DFT results

Calculations on FeNiPtTi (space group No. 99) (in the unit cell of MnFePtNi) with DFT-PBEsol yield a theoretical band gap of 0.00 eV.
Calculations on Al$_{3}$Au$_{5}$ (space group No. 65) with DFT (r2SCAN) yield a formation energy of -0.25 eV per atom.
With PBEsol+D3, we obtain for GaLiS$_{4}$Zn$_{2}$ (space group No. 121) (remark: doubtful: it includes the strain energy of another functional's geometry) a formation energy of -1.01 eV per atom.
Calculations on InPd$_{2}$Ta (space group No. 123) with hybrid DFT (HSE06) yield a formation energy of -0.43 eV per atom.
With PET-OMat-S (machine-learned potential), we obtain for Sc2N (space group P63mc) a lowest optical phonon at the zone centre (negative if imaginary) of 48.34 cm⁻¹.
With r2SCAN+SOC, we obtain for Au$_{4}$La$_{3}$Pb$_{4}$Y (space group No. 12) a density of states within about 0.4 eV of the Fermi level of 0.380 states/eV per atom.
Calculations on zinc-blende GaN with SevenNet-0 (machine-learned potential) yield a volume of 11.7 Å³ per atom. Measurements on GaN (P63mc) find a volume of 11.52 Å³/atom (diffraction).
With r2SCAN+D3(BJ), we obtain for C3H20N4O10 (space group Fmm2) (remark: doubtful) a hole mass (harmonic mean over directions) of 5.787 m_e.